1. K2GeO3 [Cmc21]: HSE06 volume 18.3 Å³/atom
2. CrAs [P63/mmc]: r2SCAN volume 16.7 Å³/atom [lab value: CrAs (Pnma): volume = 15.57 Å³/atom (diffraction)]
3. TiNiZn2 [Fm-3m]: r2SCAN volume 13.1 Å³/atom
4. GeMoO5 [P4/n]: r2SCAN volume 12.5 Å³/atom
5. Ca3Sn2GeTe6 [P-3m1]: HSE06+D3 volume 29.9 Å³/atom
6. AgBi2TaTe2O10 [P-1]: HSE06 volume 15.8 Å³/atom
7. Sr3Ge2Te6 [R-3c]: HSE06 volume 37.3 Å³/atom
8. KHf4Cu2Si4P2Se2F [I4/mmm]: r²SCAN+rVV10 volume 17.7 Å³/atom
9. ScHf3N4 [P-3m1]: r2SCAN volume 11.5 Å³/atom
10. Ba5Mo3S11 [Aem2]: r²SCAN+rVV10 volume 25.9 Å³/atom
11. Ag12Cd6Sn4TaMoTe12Se12 [C2]: r²SCAN+rVV10 volume 29.9 Å³/atom
12. Y3Pd15Bi2 [P63/mmc], spin-restricted: r2SCAN volume 17.2 Å³/atom
13. Ni6Ru2Al7Si2 [P-31m]: r2SCAN volume 12.3 Å³/atom
14. Ag8Ir8O27 [P-4m2]: r2SCAN volume 11.9 Å³/atom
15. TiW2N3 [R32]: r2SCAN volume 9.9 Å³/atom
16. TiGe [Pnma]: r2SCAN volume 15.9 Å³/atom
17. G-phase Zr6Pd16Si7: r2SCAN volume 15.5 Å³/atom
18. BaSnS2 [R-3]: HSE06 volume 32.5 Å³/atom [lab value: BaSnS2 (P21/c): volume = 28.57 Å³/atom (diffraction)]
19. Ho3Er3Ta4B20 [P6/mmm]: r²SCAN+rVV10 volume 10.4 Å³/atom
20. NaInSe2 [R-3m]: r2SCAN volume 24.1 Å³/atom [lab value: volume = 23.79 Å³/atom (diffraction)]
21. GaSiSe [R-3m]: vdW-DF-cx volume 23.2 Å³/atom
22. Bi2Sb [R-3m]: rev-vdW-DF2 volume 35.6 Å³/atom
23. Ba5Zr4O12 [I4/mmm]: PBEsol volume 15.8 Å³/atom
24. Sc17TaMo2TcO36 [P1]: r2SCAN volume 11.3 Å³/atom
25. Na3C2As [R-3m]: r2SCAN volume 19.6 Å³/atom
26. CsBa2ReO6 [P21/c]: r2SCAN volume 17.5 Å³/atom
27. Co3Si [Pmmm]: r2SCAN volume 10.7 Å³/atom
28. SrMn4S5 [R-3m]: r²SCAN+rVV10 volume 18.9 Å³/atom
29. HfTaC [Pnma]: r2SCAN volume 14.9 Å³/atom
30. LaPd6Ag [P4/mmm]: r2SCAN volume 17.0 Å³/atom
31. Ca15PoS14 [Immm]: r2SCAN volume 23.8 Å³/atom
32. Li2HgSiO4 [I-42m]: r2SCAN volume 11.1 Å³/atom